Simulation summary

PBEsol gives Si_Ge in rhombohedral TiMg₂GeO₆ (R3, no. 146) (1 out of 4) a substitution energy of -2.9 eV.

r²SCAN+D3(BJ) predicts that a sheet of HfVS4 (C2/m) (2 layers) has a work function of 6.2 eV.

rev-vdW-DF2 gives orthorhombic FeNi (Fmmm, no. 69) a density of states within about 0.4 eV of the Fermi level of 1.028 states/eV per atom, a spin polarisation near the Fermi level of -30.15 % and a largest spin moment on one atom of 2.553 μB. As measured, Fe0.5Ni0.5 (alloy, Fm-3m) has an ordered moment of 2.54 μB (single crystal, for Fe, 300 K, disordered, neutron scattering).

HSE06@PBE gives the (001) surface of rock-salt LiBr (Fm-3m) (8.1 Å film) an electron affinity of 1.4 eV.

rigid-ion Morse (force field) gives the (112̄0) facet of 2H delafossite AlCuO₂ (slab thickness = 5.7 Å) a surface energy of 1.3 J/m².

PBE predicts that an ultrathin sheet of MoTeSe has a work function of 4.7 eV.

r2SCAN gives S_N (site 1 of 4) in monoclinic Pb₃Si₃N₈ (C2, no. 5) (x_S = 12.5%) a density of states within about 0.4 eV of the Fermi level of 0.180 states/eV per atom.

MACE-MPA-0 (machine-learned potential) gives a neutral Mo vacancy (next to 3 S and 3 Te) in Mo2STe3 (P3m1) (24-atom cell, from the pure elements) (remark: doubtful: it includes the strain energy of another functional's geometry) a formation energy of 2.7 eV.

RPBE predicts that the (110) facet of cubic SnGe (F4̄3m, no. 216) (8.8 Å slab, dangling bonds saturated with H) (remark: doubtful: it includes the strain energy of another functional's geometry) has a surface energy relative to the bulk and H2 molecules of 0.314 J/m².

PBE gives S substituting for As in wurtzite BAs (P63mc) (1 in 18) a lattice constant a of 3.389 Å, a lattice constant c of 5.563 Å, a mean distance from the doped site to its 4 nearest neighbours of 2.026 Å and a change in volume per atom of -0.789 %.

LDA gives an ultrathin sheet of skippenite (Bi₂Se₂Te) (2 monolayers) a calculated smallest direct gap of 0.641 eV. In experiments on bulk Bi2Se2Te (alloy, R-3m), the band gap is 0.25 eV (ARPES at 10-80 K).

HSEsol gives the (11-20) surface of Cd2SeTe (P3m1) (4.5 Å film) an ionization energy of 6.3 eV.

PBEsol gives the (101̄0) facet of delafossite RhCuO₂ (slab thickness = 5.3 Å) a surface energy of 1.7 J/m².

SCAN predicts that the (112̄0) facet of CuPt-ordered Ga₂PAs (slab thickness = 7.8 Å) (remark: doubtful: it includes the strain energy of another functional's geometry) has a surface energy of 0.8 J/m².

r2SCAN gives the (001) surface of Li4NH (I41/a) (4.9 Å film) a surface energy of 0.8 J/m².

LDA gives the (110) facet of tetragonal ScYN₂ (P4/mmm, no. 123) (slab thickness = 4.7 Å) an ionization energy of 3.2 eV.

WC gives cubic Ga₄AsP₃ (P4̄3m, no. 215) a formation energy of -0.4 eV per atom.

MACE-MPA-0 (machine-learned potential) gives tetragonal HfSiO₄ (I4₁/amd, no. 141) a shear modulus (Hill average) of 105.3 GPa, a Young's modulus (Hill average) of 272.2 GPa, an elastic constant C11 of 391.1 GPa, an elastic constant C12 of 77.80 GPa, an elastic constant C13 of 141.9 GPa and an elastic constant C33 of 493.4 GPa. In the lab, it shows a Young's modulus of 297 GPa (powder, nanoindentation).

optB88-vdW gives cubic AlN (F4̄3m, no. 216) a shear modulus (Hill average) of 122.4 GPa, a Young's modulus (Hill average) of 302.8 GPa, an elastic constant C11 of 282.1 GPa, an elastic constant C12 of 146.4 GPa, an elastic constant C44 of 181.8 GPa and a Poisson's ratio (Hill average) of 0.237. In the lab, AlN (P63mc) shows a shear modulus of 137 GPa (ceramic, 298 K, hot-pressed), a Young's modulus of 345 GPa (bulk value) and a Poisson's ratio of 0.24 (ceramic, substrate material).

PET-MAD-S 1.6 (machine-learned potential) predicts that the (112̄0) facet of rhombohedral VLiO₂ (R3̄m, no. 166) (slab thickness = 8.3 Å) has a surface energy of 1.3 J/m².

r2SCAN predicts that the (010) facet of orthorhombic Zr₂Hf₃N₅ (Immm, no. 71) (slab thickness = 9.0 Å) has a surface energy of 1.7 J/m².

PBEsol predicts that a film with its surfaces parallel to the (112̄0) planes of In₂PSb (around 9 Å thick, {110} surface in the parent cubic setting) has a calculated band gap of 0.9 eV.

PBE gives the (100) facet of tetragonal In₄CuAg (I422, no. 97) (slab thickness = 13.7 Å) a surface energy of 0.5 J/m².

PET-OMAD-S (machine-learned potential) gives neutral V_Se (next to 2 Bi and 1 Sb) in a sheet of BiSbSe₂Te (20-atom cell, chemical potentials of the pure elements) a formation energy of 1.3 eV.

HSE06@PBE gives the (112̄0) facet of trigonal MoSnCdO₆ (P312, no. 149) (slab thickness = 5.3 Å) a calculated band gap of 4.1 eV.

LDA predicts that the (100) facet of tetragonal LaSbTe (P4/nmm, no. 129) (slab thickness = 6.6 Å) has a work function of 4.5 eV.

HSE06 gives the (110) facet of thortveitite-type Mg₂As₂O₇ (C2/m, no. 12) (slab thickness = 5.2 Å) an ionization energy of 9.0 eV.

PBEsol predicts that orthorhombic SnGeSi₂O₈ (Imm2, no. 44) (remark: doubtful: the cell and its end members may not have kept one structure) has an energy of mixing from SnSiO4 and GeSiO4 in the I41md structure of 22.88 meV/atom.

PET-OMat-S (machine-learned potential) gives wurtzite ZnTe a formation energy of -0.5 eV per atom. Experiment gives ZnTe (F-43m) a formation enthalpy of -119 kJ/mol (at 298 K).

PBE gives neutral V_O (site 1 of 6) in monoclinic CuSnO₂ (Pm, no. 6) (24-atom simulation cell) a density of states within about 0.4 eV of the Fermi level of 0.372 states/eV per atom.

PBEsol gives InAlS3 (Cc) (remark: doubtful) a hole mass (harmonic mean over directions) of 0.879 m_e.

PBE gives the (100) facet of monoclinic CoCuSr₄N₄ (C2/m, no. 12) (slab thickness = 12.4 Å) an ionization energy of 1.3 eV.